Computed values

V9Ti2Re in Cmmm, no. 65 was studied in HSE, where its density of states within about 0.4 eV of the Fermi level equals 1.002 states/eV per atom and its energy of mixing from V3Re and V3Ti in the P4/mmm structure equals 1.105 meV/atom.
Within GGA-PBEsol, TiGe in Immm, no. 71 (remark: without LO-TO splitting) is found to have a top optical phonon of 323 cm⁻¹.
YPtZnAl2 in I4mm, no. 107 was studied in PET-MAD-S 1.6 (machine-learned potential) (remark: without LO-TO splitting), where its top optical phonon equals 335 cm⁻¹.
Within PBEsol+D3, zinc-blende CdTe in F-43m (+1.6% uniaxial strain along [110], other dimensions held) is found to have an energy relative to the unstrained cell of 1.691 meV/atom and a uniaxial stress, positive in tension of 1.004 GPa.
Within PET-OMAD-S (machine-learned potential), GaAl2B2N5 in Imm2, no. 44 is found to have an energy of formation of -1.0 eV per atom.
Within mBEEF, PtCoSi2 in P21, no. 4 is found to have a density of states within about 0.2 eV of the Fermi level of 0.368 states/eV per atom.
Within r2SCAN+D3(BJ), ordered Na0.5Li0.5InTe2 in I-4, no. 82 is found to have a theoretical band gap of 1.9 eV.
Within HSE, ordered Ba0.5Sr2.5SiO5 in Fmm2, no. 42 is found to have a theoretical smallest direct gap of 5.226 eV.
ordered Hf0.5Zr0.5B in Amm2, no. 38 was studied in r2SCAN+SOC, where its density of states within about 0.4 eV of the Fermi level equals 0.543 states/eV per atom.
Within r²SCAN, chalcopyrite CuGaTe2 in I-42d is found to have an energy of formation of -0.4 eV per atom. Measurements on it find a formation enthalpy of -168.2 kJ/mol.
ordered W0.5Mo0.5Pt2 in P4/mmm, no. 123 (+0.8% strain applied along the [001] axis) was studied in r²SCAN (remark: without LO-TO splitting), where its top optical phonon equals 230 cm⁻¹.
Cs2PbSb2 in Ibam, no. 72 was studied in HSE, where its theoretical smallest direct gap equals 1.027 eV.
Within GGA-PBEsol, ordered Ta0.75Nb0.25Pd2 in C2/m, no. 12 is found to have a volume of 15 Å³ per atom.
Within HSE, ordered Zr0.5Ti0.5WSi in P4mm, no. 99 (remark: doubtful: the cell is unstable against strain in DFT) is found to have an elastic constant C11 of 181.5 GPa, an elastic constant C12 of 273.1 GPa, an elastic constant C13 of 115.7 GPa, an elastic constant C33 of 384.8 GPa and an elastic constant C44 of 62.05 GPa.
Within PBEsol+DMFT, CoNi3Mn4 in Im-3m is found to have a largest lasting moment of a d shell in the paramagnet of 3.573 μB and a largest instantaneous moment of a d shell of 3.720 μB.
Within HSE, wolframite-type indium tantalate (+0.5% (001) biaxial strain) is found to have a lattice constant a of 4.861 Å, a lattice constant b of 5.827 Å, a lattice constant c of 5.141 Å, a density of 8.207 g/cm³, a mean distance to the nearest neighbour of 1.961 Å and a shortest distance from In to its first shell of neighbours of 2.134 Å. In experiments on InTaO4 (wolframite, P2/c), a = 4.826, b = 5.775, c = 5.155 Å (powder XRD, on the paper's own axes).